[r2SCAN+rVV10] PdGa2Br8 (C2/m): volume = 31.0 Å³ per atom [lab value: volume = 33.46 Å³/atom (diffraction)]